Simulation summary

[GGA-PBEsol] corundum-type Ti2O3 (space group R-3c): calculated density = 4.687 g/cc, average nearest-neighbour interatomic distance = 1.999 Å, cell length a = 5.042 Å, cell parameter along the c axis = 13.88 Å, mean Ti–neighbor distance (6 nearest neighbors) = 2.027 Å; vs measured: density = 4.56 g/cm³, a = 5.126, c = 13.878 Å (diffraction)
[GGA-PBE] YGa2N3 (space group P3m1, trigonal), Al atom occupying a Ga lattice site (site 2 of 2), 1-in-8 replacement: energy of substitution = -1.62 eV
[HSE06@PBE] rock-salt sodium hydride(001) slab, slab thickness = 16.8 Å: calculated electronic band gap = 4.10 eV
[PET-OMat-S (machine-learned potential)] HfTiN (space group Pmn2_1, orthorhombic) (remark: without LO-TO splitting): ω_max(Γ) = 564 cm^-1
[MACE-MPA-0 (machine-learned potential)] chalcopyrite CuInSe2 (space group I-42d), (110) surface, 8.2 Å film: γ_surf = 0.35 J/m2
[GGA-PBE] HfGa(11-20) slab (space group P-6m2, hexagonal), slab thickness = 6.2 Å: γ_surf = 1.27 J/m2
[BLYP] zinc-blende GaN (space group F-43m): E_form = -0.52 eV atom⁻¹; vs measured: GaN (P63mc): formation enthalpy = -37.7 kcal/mol (N2 equilibrium pressure)
[GGA-PBE] β-iron monoboride: N(E) within ~0.4 eV of EF = 0.782 states/eV per atom, DOS spin polarization near EF = -63.08 %, highest spin moment of any atom = 1.198 μ_B; vs measured: ordered moment = 1.1 μB (for Fe, 4 K, magnetisation)
[SevenNet-l3i5 (machine-learned potential)] BaCa5 (space group C2/m, monoclinic) (remark: without LO-TO splitting): ω_max(Γ) = 138 cm^-1
[PBE+D3] GeSiO4 (space group I-4), under +2.25% of biaxial strain in the (001) plane: calculated maximum gap around the Fermi energy = 4.607 eV, calculated occupied-unoccupied gap = 4.607 eV
[r²SCAN] Si5C2Ge3(010) slab (space group Cm, monoclinic), slab thickness = 3.5 Å: EA = 4.41 eV
[r²SCAN] SrAlSnH(11-20) slab (space group P3m1, trigonal), slab thickness = 4.5 Å: film thickness t from the outermost nuclear positions = 4.405 Å, shortest nearest-neighbor distance = 1.668 Å
[GGA-PBE] Si4Ge3C (space group R3m, rhombohedral), Sb atom occupying a Si lattice site (site 2 of 2), (111)-oriented, in-plane biaxial strain of +3%, 1 of 16 sites doped (remark: doubtful: it includes the strain energy of another functional's geometry): energy of substitution = 0.92 eV
[LDA] rhombohedral antimony triiodide, free-standing 2D crystal, 2 ML: calculated electronic band gap = 2.04 eV; vs measured: bulk SbI3 (R-3): band gap = 2.2 eV
[HSE] RbSn2AsBr2 (space group P-6m2), Cl substituting for Br, 1 in 8: calculated occupied-unoccupied gap = 0.294 eV
[r2SCAN+D3(BJ)] HfS3 (space group P21/m), sheet, 1 layer: ionization energy = 6.21 eV
[GGA-PBEsol] Hg2STe (space group R3m, rhombohedral): cell length a = 4.383 Å, cell parameter along the c axis = 21.58 Å
[GGA-PBEsol] LuSF (space group R-3m, rhombohedral), Zr atom occupying a Lu lattice site (next to 6 S), 12.5% Zr doping: cell length a = 3.853 Å, mean dopant–neighbour distance over the 6 closest atoms = 2.599 Å, relative variation of the volume per atom = -1.809 %
[GGA-PBE] W2Co2BP (space group Pmn2_1, orthorhombic) (remark: doubtful: it includes the strain energy of another functional's geometry): E_form = -0.41 eV atom⁻¹
[PBE+D3(BJ)] WMoS3Te (space group Imm2, orthorhombic), neutral missing Mo atom (site 1 of 2), simulation box of 24 atoms (remark: doubtful: the moment doesn't fit the electron count, so bands are partly filled on this k-mesh): net spin magnetisation per cell = 1.75 μ_B, highest spin moment of any atom = 0.253 μ_B
[GGA-PBE] Hf2TiC3 (space group P-3m1) (remark: without LO-TO splitting): ω_max(Γ) = 671 cm^-1
[GGA-PBEsol] HfZrO3Te, neutral missing O atom (site 3 of 3) in a sheet, simulation box of 24 atoms: geometric thickness (center to center of the outermost atoms) = 5.718 Å, mean outward relaxation of the nearest neighbours around the defect = 0.002 Å, largest displacement magnitude among host-lattice atoms = 0.043 Å
[GGA-PBEsol] zinc metastannate (space group C2/m, monoclinic): calculated lowest direct bandgap = 0.860 eV; vs measured: ZnSnO3 (R-3): optical gap = 3.7 eV (at an unstated temperature, by optical absorption)
[HSE06@PBE] SiGe(11-20) slab (space group P3m1, trigonal), slab thickness 7.8 Å, H-passivated: EA = 3.13 eV